Simulation summary

crystal	symmetry	system	functional	result	measured
K2Mg2SbP	P21/m, monoclinic	2/2 superlattice	DFT-PBEsol	electron effective mass m* 0.17 m_0	-
B2 NiMn	Pm-3m, cubic	under uniaxial strain of +3% in the [111] direction	DFT-HSE06	electronic density of states near the Fermi level (within about 0.2 eV) 0.133 states/eV per atom; electron spin polarization in an energy window around EF 99.98 %; max. atomic spin moment ms 4.087 Bohr magnetons; E_strain 7.974 meV atom⁻¹; uniaxial normal stress (compression negative) 7.133 GPa	-
Ti2RuMoN4	P-6m2, hexagonal	-	HSE12+SOC	calculated VBM–CBM gap 0.00 eV	-
Sc6Ir3Cu2Ag	Immm, orthorhombic	-	DFT-r2SCAN	electronic density of states near the Fermi level (within about 0.4 eV) 0.558 states/eV per atom; Γ-point frequency of the computational cell's topmost phonon branch 282.8 1/cm; alloy formation enthalpy from the Fm-3m parent compounds Sc2IrCu and Sc2IrAg 1.556 meV atom⁻¹	-
CdRhPdZn	F-43m, cubic	-	DFT (LDA)	lowest optical phonon frequency at Γ (imaginary shown as negative) 159.1 1/cm	-
Al7P4As2Sb	R3m, rhombohedral	-	PET-OMat-S (machine-learned potential)	lowest optical phonon frequency at Γ (imaginary shown as negative) 41.34 1/cm; lattice thermal conductivity (κxx + κyy + κzz)/3 at 300 K 25.12 W/(m K); lattice thermal conductivity perpendicular to the c axis at 300 K 31.84 W/(m K); lattice contribution to the c-axis thermal conductivity at 300 K 11.67 W/(m K); mean κ_lat of the monoisotopic crystal at T = 300 K 25.22 W/(m K)	-
In3Al2P5	I-4m2, tetragonal	+1% equibiaxial strain in (001)	DFT-r2SCAN	volume per atom 23.7 A^3/atom	-
bcc Ta	-	under uniaxial strain of +1.2% in the [111] direction	WC	electronic density of states near the Fermi level (within about 0.2 eV) 1.384 states/eV per atom; avg. Fermi velocity vF 5.829 10⁵ m/s; orientationally averaged unscreened plasma frequency 8.857 eV; ab-plane unscreened plasma frequency 8.864 eV; ωp ∥ c 8.844 eV; ρ × λ (directional average) 4.207 10⁻¹⁶ Ω m²	unstrained Ta (Im-3m): plasma energy 7.2 eV (295 K, Drude fit), plasma energy 6.2 eV
Zr2VW	R-3m	-	optB86b-vdW	total magnetic moment per atom 0.00 μ_B/atom	-
Cd2PtAg	Pmmm	-	DFT-r2SCAN	ΔEf -0.23 eV atom⁻¹	-
HfZrSnS6	Cm	+2% biaxial strain in the (001) plane	vdW-DF3-opt1	E_strain 7.962 meV atom⁻¹; average in-plane stress (tensile positive) 2.791 GPa	-
InTaO4	C2/m, monoclinic	-	DFT-r2SCAN	static εr 14.4	-
RbHS	R3m, rhombohedral	P = 3 GPa	HSE06+BSE	exciton binding energy (lowest direct state) 0.699 eV; lowest bright exciton energy 3.870 eV; refractive index n at 589 nm with electron-hole interaction 1.970	-
YSF	P-6m2, hexagonal	-	DFT-PBEsol	static εr 16.9	-
Mg2Ge2AsP3	C2, monoclinic	-	DFT-PBEsol	ΔEf -0.28 eV atom⁻¹	-
In3GaTe2S2	Cm, monoclinic	-	rVV10	volume per atom 31.6 A^3/atom	-
YVO4	I41/amd, tetragonal	+4.5% shear deformation between [001] and [100]	MACE-MPA-0+D3(BJ) (machine-learned potential)	lowest optical phonon frequency at Γ (imaginary shown as negative) 101.5 1/cm	-
L12 MnNi3	-	-1.6% equibiaxial strain in (001)	DFT-r2SCAN	volumetric mass density 8.718 g/cm^3; avg. NN distance rNN 2.469 angstrom; d_min(Ni–first shell) 2.469 angstrom; maximum first-shell Ni–neighbour separation r_max 2.511 angstrom; perpendicular strain ε⊥ along the (001) normal 1.750 %	-
BaCaZn2Cd2	P-3m1, trigonal	-	r²SCAN+SOC	ΔEf -0.30 eV atom⁻¹	-
Sn2ZrSe6	R-3, rhombohedral	-1.2% equibiaxial strain in (0001)	HSE06+D3(BJ)	calculated VBM–CBM gap 0.72 eV	-
Pd2AgAs	Fm-3m, cubic	-	DFT-r2SCAN	volume per atom 15.9 A^3/atom	-
Re4CoNiSn6	Immm, orthorhombic	-	DFT (LDA)	electronic density of states near the Fermi level (within about 0.4 eV) 0.710 states/eV per atom	-
NaInGa2S4	I4/m, tetragonal	-	HISS	hole effective mass mh* harmonically averaged over directions 1.521 m_0; modulus of rigidity (Hill average) 9.95 GPa; Hill Young's modulus EH 27.18 GPa; Γ-point frequency of the computational cell's topmost phonon branch 399.9 1/cm; νH 0.365	-
SrBi2O4	C2/m, monoclinic	under uniaxial strain of -1% in the [001] direction	RS-DDH+SOC	calculated lowest direct bandgap 4.146 eV	-